DFT results

According to DFT (r2SCAN), AlSc2BN4 (No. 187) has an atomic volume of 11.2 A^3/atom.

At the SCAN+rVV10 level, Mn2YB2 (No. 139) (remark: doubtful) shows an atomic volume of 12.6 A^3/atom.

At the DFT (r2SCAN) level, NiHgC4N4S4 (No. 82) shows an atomic volume of 20.9 A^3/atom.

According to r²SCAN+D3(BJ), C22H14N2 (P21/c) has an atomic volume of 9.1 A^3/atom. When C22H14N2 (P21/c) is measured, the volume is 9.59 Å³/atom (293 K, diffraction).

According to SevenNet-0 (machine-learned potential), YSO (P1) (Cm order with 64% unlike pairs) has an atomic volume of 18.6 A^3/atom.

According to DFT (r2SCAN), CrYO3 (No. 62) ([100] axis strained uniaxially by -0.8%) (remark: not the ground state) has an atomic volume of 11.0 A^3/atom.

According to MACE-MPA-0 (machine-learned potential), HfAl2BaO6 (No. 121) has an atomic volume of 11.1 A^3/atom.

According to DFT-PBEsol, Y5N (No. 166) has an atomic volume of 25.6 A^3/atom.

At the DFT (r2SCAN) level, ScCuS2 (No. 115) shows an atomic volume of 20.9 A^3/atom. In the lab, ScCuS2 (P3m1) shows a volume of 18.40 Å³/atom (diffraction).

At the DFT-PBEsol level, AlIn4P3SbAs (No. 1) shows an atomic volume of 26.5 A^3/atom.

At the PET-OMAD-S (machine-learned potential) level, Ga3Al3Pd4 (No. 6) (Pm ordering, 61% unlike pairs) shows an atomic volume of 15.9 A^3/atom.

According to hybrid DFT (HSE06), PbHg3Te4 (No. 215) has an atomic volume of 38.6 A^3/atom.

According to TM, MnMg6As2 (No. 189) ([0001] axis strained uniaxially by +1.5%) has an atomic volume of 19.6 A^3/atom.

At the PET-OMat-S (machine-learned potential) level, Cu2KRbH4 (No. 216) shows an atomic volume of 14.5 A^3/atom.

According to MS-PBEl, CoCs5SeO2 (No. 123) has an atomic volume of 38.7 A^3/atom.

According to r²SCAN0, Al6N5Sb (No. 146) has an atomic volume of 12.4 A^3/atom.

According to rVV10+U, ceria (CeO2) (No. 225) has an atomic volume of 13.9 A^3/atom. When CeO2 (Fm-3m) is measured, the volume is 13.20 Å³/atom (diffraction).

At the rMS-RPBEl level, cubic perovskite NbBaO3 (No. 221) (-1% (110) biaxial strain) shows an atomic volume of 13.8 A^3/atom. In the lab, unstrained NbBaO3 (Pm-3m) shows a volume of 13.18 Å³/atom (diffraction).

According to HSE06+D3, PSF3 (No. 31) (P = 2 GPa) has an atomic volume of 16.7 A^3/atom.

According to N12, Cu4PdSr (No. 187) (+0.75% (0001) biaxial strain) has an atomic volume of 16.4 A^3/atom.

At the GAM level, Ag4Sn (C2/m) (+1.2% biaxial strain in the (100) plane) shows an atomic volume of 20.1 A^3/atom.

At the DFT (r2SCAN) level, Al3GaIn3P7 (No. 160) shows an atomic volume of 22.6 A^3/atom.

At the mBEEF level, InMnGaCl6 (P312) (no spin) shows an atomic volume of 26.7 A^3/atom.

At the PET-OMat-S (machine-learned potential) level, C (No. 12) shows an atomic volume of 6.2 A^3/atom. Experiment gives C (Fd-3m) a volume of 5.67 Å³/atom (313 K, diffraction).

At the PET-MAD-S 1.6 (machine-learned potential) level, VNb2TaN4 (No. 25) (P = 6 GPa) shows an atomic volume of 10.1 A^3/atom.

At the r²SCAN+rVV10 level, ZrSn2Se5Te (No. 156) shows an atomic volume of 27.2 A^3/atom.

According to DFT (r2SCAN), Sc4La4Ge4CN (No. 65) ([100] axis strained uniaxially by +2.4%) has an atomic volume of 23.0 A^3/atom.

At the SevenNet-0 (machine-learned potential) level, AlRh3 (No. 59) shows an atomic volume of 14.1 A^3/atom.

According to DFT-PBEsol, In5P2Bi2Sb (No. 5) (+1.5% (001) biaxial strain) has an atomic volume of 31.9 A^3/atom.

At the GAM level, Ta (No. 229) (+0.5% (111) biaxial strain) shows an atomic volume of 18.5 A^3/atom. Experiment gives unstrained Ta (Im-3m) a volume of 18.01 Å³/atom (diffraction).

According to r²SCAN+rVV10, Ru2PtCoSi5 (No. 156) has an atomic volume of 14.5 A^3/atom.

At the DFT-PBEsol level, CdGa4Bi4Se (R3m) shows an atomic volume of 31.0 A^3/atom.